Computed values

[hybrid DFT (HSE06)] Bi1 In4 S3 in I4/mmm, at p = 6 GPa: computed energy band gap = 0.00 eV
[OFR2] Ge6Si5C5 in Cm: computed energy band gap = 0.00 eV
[HSEsol] Br2 Cl4 Sn3 in P-3m1: computed energy band gap = 2.81 eV
[r²SCAN+SOC] Al2 Ga1 Hf2 W1 in C2/m, [001]–[010] shear strain: +4.5%: computed energy band gap = 0.00 eV
[N12-SX] Cu2GeSe3 (copper germanium selenide) in Cmc21: computed energy band gap = 0.87 eV; vs observed: Cu2GeSe3 (monoclinic): band gap 0.78 eV
[B3PW91] stibnite-type bismuth(III) sulfide, at p = 2 GPa: computed energy band gap = 2.27 eV; vs observed: Bi2S3 (orthorhombic, Pnma) at ambient pressure: band gap 1.3 eV
[optPBE-vdW] Cr1 Mo2 N1 in P63/mmc: computed energy band gap = 0.00 eV
[DD-RSH-CAM] Ca2ZnSO6 in R-3: computed energy band gap = 5.31 eV
[HSE06+D3(BJ)] Hf3 Se9 Te1 Ti2 in P3m1, -3% strain applied along the [11-20] axis: computed energy band gap = 0.00 eV
[PBE0] Al3 As5 Ga4 N2 in Imm2: computed energy band gap = 1.22 eV
[hybrid DFT (HSE06)] F6 Rb1 U1 in R-3: computed energy band gap = 4.34 eV
[WC] Mg4Au3Ga in R-3m: computed energy band gap = 0.00 eV
[PBEsol+DMFT] CoN (cobalt mononitride) in F-43m, (110) biaxial strain, ε∥ = +2%, ε⊥ = 0: computed energy band gap = 0.00 eV
[hybrid DFT (HSE06)] As6 Bi1 Rb3 Se12 in P-3, in the K3BiAs6Se12 lattice: computed energy band gap = 2.25 eV
[BLYP] Ga1 O3 Si1 in P-31m, [1-100]–[0001] shear strain: +0.75%: computed energy band gap = 3.10 eV
[TASK] C1 I1 P1 in Pmmn: computed energy band gap = 3.71 eV